Task: estimate the HSE06 result for La4Ag3Li (Pmm2, no. 25) (remark: doubtful: it includes the strain energy of another functional's geometry).
Answer: formation energy -0.17 eV per atom

Q: What does vdW-DF give for BaBiCuS3 (Cmcm, no. 63)?
A: The theoretical band gap is 1.59 eV.

Q: What does PET-OMat-S (machine-learned potential) give for CaAg2 (P6/mmm, no. 191)?
A: The bulk elastic modulus is 40 GPa.

Q: What does PET-OMat-S (machine-learned potential) give for Y4Pd2ZnGa (R-3m, no. 166)?
A: The formation energy is -0.67 eV per atom.

Q: What does PBEsol give for Gd6TaO12 (R-3)?
A: The formation energy is -3.43 eV per atom.

Q: What does GAM give for Sc3Cu4Si4 (Immm, no. 71)?
A: The atomic volume is 14.4 Å³ per atom.

Q: What does HSE06 give for U2SbN2 (P-3m1, no. 164)?
A: The atomic volume is 19.0 Å³ per atom.
Experimentally, U2SbN2 (I4/mmm) has a volume of 18.70 Å³/atom (diffraction).

Q: What does PBEsol give for CuAl3In2Se8 (P-4) (remark: doubtful)?
A: The directionally averaged hole effective mass (harmonic mean) is 1.188 m₀.

Task: estimate the LAK result for CdI2-type HfS2.
Answer: theoretical minimum direct band gap 2.451 eV

Task: estimate the PET-OMAD-S (machine-learned potential) result for D019 Ti3Sn (P6_3/mmc, no. 194) (under biaxial strain of +1% in the (0001) plane).
Answer: strain energy 2.253 meV/atom and ⟨σ∥⟩ (tension positive) 2.283 GPa

Task: estimate the PBEsol result for SrPt2AlGe (P4/nmm, no. 129) (fixed SrPt2SnGe cell).
Answer: density of states N(E) averaged over approximately EF ± 0.2 eV 0.573 states/eV per atom

Q: What does r2SCAN give for Pt3AuPd2Cu6 (I4mm, no. 107) (under biaxial strain of +3% in the (100) plane)?
A: The strain energy is 13.61 meV/atom and the ⟨σ∥⟩ (tension positive) is 4.803 GPa.

Q: What does TASK give for HgZn3Se3Te (P3m1, no. 156)?
A: The directionally averaged hole effective mass (harmonic mean) is 0.295 m₀.

Q: What does r2SCAN give for Ga5Al2P3Sb4 (R3m)?
A: The formation energy is -0.31 eV per atom.

Q: What does PBEsol give for LiVSe2 (P-3m1, no. 164) (P = 4 GPa)?
A: The elastic modulus C33 is 105.1 GPa, the elastic modulus C44 is 53.34 GPa and the maximum spin magnetic moment on a single atom is 1.830 μB.

Q: What does SevenNet-0 (machine-learned potential) give for Li4NpO5 (I4/m, no. 87)?
A: The bulk elastic modulus is 82 GPa.

Task: estimate the PBEsol+DMFT result for CoPt2Ni6 (C2/m, no. 12).
Answer: long-time d-shell moment in the paramagnet (maximum over sites) 1.252 μB, largest unscreened (instantaneous) d-shell local moment 1.761 μB and quasiparticle mass renormalization 2.276

Q: What does HSE06 give for SrPbHf2O6 (Imm2, no. 44) (under biaxial strain of -0.75% in the (100) plane)?
A: The atomic volume is 13.5 Å³ per atom.

Q: What does r2SCAN give for CoNiS3 (R-3, no. 148)?
A: The D_calc is 4.950 g cm⁻³, the mean NN distance is 2.238 Å, the a is 5.720 Å, the unit-cell parameter c is 15.19 Å and the S-site bond length averaged over the 4 nearest neighbours is 2.271 Å.

Task: estimate the PET-OMat-S (machine-learned potential) result for Fe3Co2PdNi6 (Pm).
Answer: formation energy -0.02 eV per atom

Task: estimate the MACE-MPA-0 (machine-learned potential) result for Lu2GeO2 (I4/mmm, no. 139).
Answer: atomic volume 16.8 Å³ per atom

Q: What does PBEsol give for Ag2CuGeSe2Te2 (P1)?
A: The atomic volume is 26.4 Å³ per atom.

Q: What does HSE06 give for Cd2Zn5S7 (R3m, no. 160)?
A: The theoretical band gap is 2.64 eV.

Task: estimate the r2SCAN result for ScWMo4 (C2/m, no. 12) (+2% [001] uniaxial strain).
Answer: d_max from W to its first coordination shell 2.784 Å and average lateral strain -0.487 %